r²SCAN+rVV10 predicts that La₄AsTe₇ (No. 115) has a net magnetization of 0.0 Bohr magnetons per atom. r2SCAN meta-GGA gives B20 MnSi (No. 198) a net magnetization of 1.0 Bohr magnetons per atom. As measured, MnSi (P213) has a saturation moment per atom of 0.2 μB (cubic B20, single crystal, SQUID magnetometry). r²SCAN+rVV10 predicts that Sb₃AsTe₃ (No. 11) has a net magnetization of 0.0 Bohr magnetons per atom. r2SCAN meta-GGA predicts that Fe₁₃Co₃ (No. 123) has a net magnetization of 2.5 Bohr magnetons per atom. DFT (PBEsol) gives Y₂MnAl₃ (No. 166) a net magnetization of 0.5 Bohr magnetons per atom. r2SCAN meta-GGA gives beta-Cu₂V₂O₇ (No. 15) a net magnetization of 0.0 Bohr magnetons per atom. r2SCAN meta-GGA gives half-Heusler ScPtSb (F-43m) a net magnetization of 0.0 Bohr magnetons per atom. r²SCAN+rVV10 gives Rb2SiI6 (Fm-3m) a net magnetization of 0.0 Bohr magnetons per atom. r2SCAN meta-GGA gives CdIn₂SiAs₄ (No. 82) a net magnetization of 0.0 Bohr magnetons per atom. r2SCAN meta-GGA gives Mg₂TeO₅ (No. 63) a net magnetization of 0.0 Bohr magnetons per atom. vdW-DF-cx predicts that BeSnSb2 (I-42d) has a net magnetization of 0.0 Bohr magnetons per atom. r2SCAN meta-GGA predicts that Ca₂Ta₂O₇ (No. 4) has a net magnetization of 0.0 Bohr magnetons per atom. DFT-LDA gives V5P2N (Pbam) a net magnetization of 0.0 Bohr magnetons per atom. r2SCAN meta-GGA predicts that FeGa₄Al (No. 140) has a net magnetization of 0.3 Bohr magnetons per atom. r2SCAN meta-GGA gives Ti₂Pd₂Au (No. 63) a net magnetization of 0.0 Bohr magnetons per atom. r2SCAN meta-GGA predicts that NbCoAs (No. 62) has a net magnetization of 0.3 Bohr magnetons per atom.